Simulation summary

DFT-r2SCAN run on Ni3Rh2Ir2 (C2/m) finished: shear modulus = 130 GPa, modulus of elasticity = 336 GPa, Poisson's coefficient ν = 0.29, density = 14.4 g cm⁻³, bulk modulus (K) = 266 GPa, A^U = 0.56
r2SCAN+rVV10 run on C₅H₁₀N₂O (Cc, no. 9) finished: shear modulus = 4.3 GPa, modulus of elasticity = 11.5 GPa, Poisson's coefficient ν = 0.34, density = 1.23 g cm⁻³, bulk modulus (K) = 11.4 GPa, A^U = 1.7
r2SCAN+rVV10 run on Ba2Ag2S3 (C2/m) finished: shear modulus = 16.0 GPa, modulus of elasticity = 43.8 GPa, Poisson's coefficient ν = 0.36, density = 5.55 g cm⁻³, bulk modulus (K) = 52.8 GPa, A^U = 11
DFT-r2SCAN run on CuRh₂Sr₃ (R-3c, no. 167) finished: shear modulus = 22.1 GPa, modulus of elasticity = 57.7 GPa, Poisson's coefficient ν = 0.30, density = 5.49 g cm⁻³, bulk modulus (K) = 47.7 GPa, A^U = 0.44
DFT-r2SCAN run on AlPtCa (Pbcm, no. 57) finished: shear modulus = 33.9 GPa, modulus of elasticity = 88.9 GPa, Poisson's coefficient ν = 0.31, density = 6.98 g cm⁻³, bulk modulus (K) = 75.6 GPa, A^U = 1.1
DFT-r2SCAN run on GaSc₂Ge (Amm2, no. 38) finished: shear modulus = 63.9 GPa, modulus of elasticity = 156 GPa, Poisson's coefficient ν = 0.22, density = 4.96 g cm⁻³, bulk modulus (K) = 91.5 GPa, A^U = 0.42
DFT-r2SCAN run on Al₃In₂RhLa₃ (P-62m, no. 189) finished: shear modulus = 34.5 GPa, modulus of elasticity = 88.0 GPa, Poisson's coefficient ν = 0.28, density = 6.18 g cm⁻³, bulk modulus (K) = 65.4 GPa, A^U = 1.2
r2SCAN+rVV10 run on Ge₄TeSe₃ (R3m, no. 160) finished: shear modulus = 23.5 GPa, modulus of elasticity = 58.2 GPa, Poisson's coefficient ν = 0.24, density = 5.56 g cm⁻³, bulk modulus (K) = 31.0 GPa, A^U = 4.2; vs experimental value: Ge4TeSe3 (alloy, P63mc): bulk modulus = 20 GPa (synchrotron powder XRD in a diamond anvil cell)
DFT-r2SCAN run on IrRhCa₂O₆ (C2/m, no. 12) finished: shear modulus = 85.4 GPa, modulus of elasticity = 220 GPa, Poisson's coefficient ν = 0.29, density = 6.98 g cm⁻³, bulk modulus (K) = 173 GPa, A^U = 0.63
DFT-r2SCAN run on Ni₄Sr₃As₄ (Immm, no. 71) finished: shear modulus = 41.3 GPa, modulus of elasticity = 106 GPa, Poisson's coefficient ν = 0.28, density = 6.21 g cm⁻³, bulk modulus (K) = 78.7 GPa, A^U = 0.29
r2SCAN+rVV10 run on AuSb2F12 (P-1) finished: shear modulus = 9.5 GPa, modulus of elasticity = 24.7 GPa, Poisson's coefficient ν = 0.30, density = 5.32 g cm⁻³, bulk modulus (K) = 19.3 GPa, A^U = 2.2
r2SCAN+rVV10 run on Ba6PN2F3 (C2/m) finished: shear modulus = 16.7 GPa, modulus of elasticity = 44.4 GPa, Poisson's coefficient ν = 0.33, density = 5.31 g cm⁻³, bulk modulus (K) = 42.5 GPa, A^U = 1.7
r2SCAN+rVV10 run on I-copper tungsten sulfide finished: shear modulus = 21.5 GPa, modulus of elasticity = 52.7 GPa, Poisson's coefficient ν = 0.22, density = 4.96 g cm⁻³, bulk modulus (K) = 24.7 GPa, A^U = 2.7
DFT-r2SCAN run on Zn₉Zr₂Y (R-3m, no. 166) finished: shear modulus = 59.1 GPa, modulus of elasticity = 149 GPa, Poisson's coefficient ν = 0.26, density = 7.21 g cm⁻³, bulk modulus (K) = 103 GPa, A^U = 0.05
r2SCAN+rVV10 run on HgClO₄H (Pbcm, no. 57) finished: shear modulus = 8.9 GPa, modulus of elasticity = 24.6 GPa, Poisson's coefficient ν = 0.39, density = 5.33 g cm⁻³, bulk modulus (K) = 37.0 GPa, A^U = 1.3
DFT-r2SCAN run on half-Heusler SnAuEr finished: shear modulus = 48.9 GPa, modulus of elasticity = 125 GPa, Poisson's coefficient ν = 0.28, density = 11 g cm⁻³, bulk modulus (K) = 93.7 GPa, A^U = 0.09
r2SCAN+rVV10 run on SnY₆As₂Se₃ (C2/m, no. 12) finished: shear modulus = 49.3 GPa, modulus of elasticity = 122 GPa, Poisson's coefficient ν = 0.24, density = 5.73 g cm⁻³, bulk modulus (K) = 76.7 GPa, A^U = 0.86
DFT-r2SCAN run on Mn₆GeSi (P4/mmm, no. 123) finished: shear modulus = 92.9 GPa, modulus of elasticity = 228 GPa, Poisson's coefficient ν = 0.23, density = 7.19 g cm⁻³, bulk modulus (K) = 138 GPa, A^U = 0.65
DFT-r2SCAN run on MnPt6In (Fm-3m) finished: shear modulus = 73.1 GPa, modulus of elasticity = 197 GPa, Poisson's coefficient ν = 0.35, density = 17.8 g cm⁻³, bulk modulus (K) = 220 GPa, A^U = 0.39
DFT-r2SCAN run on Co3NiGa4 (P4/mmm) finished: shear modulus = 81.4 GPa, modulus of elasticity = 212 GPa, Poisson's coefficient ν = 0.30, density = 9.08 g cm⁻³, bulk modulus (K) = 180 GPa, A^U = 0.89
DFT-r2SCAN run on AgPd₂Hf (P4/mmm, no. 123) finished: shear modulus = 57.3 GPa, modulus of elasticity = 153 GPa, Poisson's coefficient ν = 0.34, density = 12.3 g cm⁻³, bulk modulus (K) = 158 GPa, A^U = 1.6
DFT-r2SCAN run on InMg₂ (Immm, no. 71) finished: shear modulus = 19.1 GPa, modulus of elasticity = 50.2 GPa, Poisson's coefficient ν = 0.32, density = 4.01 g cm⁻³, bulk modulus (K) = 45.6 GPa, A^U = 0.27
DFT-r2SCAN run on Zr2Cu2GeSiP2 (P-4m2) finished: shear modulus = 93.2 GPa, modulus of elasticity = 229 GPa, Poisson's coefficient ν = 0.23, density = 6.34 g cm⁻³, bulk modulus (K) = 141 GPa, A^U = 0.11
r2SCAN+U+rVV10 run on Cr₂Cs₃I₉ (P6₃/mmc, no. 194) finished: shear modulus = 7.1 GPa, modulus of elasticity = 18.1 GPa, Poisson's coefficient ν = 0.28, density = 4.86 g cm⁻³, bulk modulus (K) = 13.6 GPa, A^U = 0.73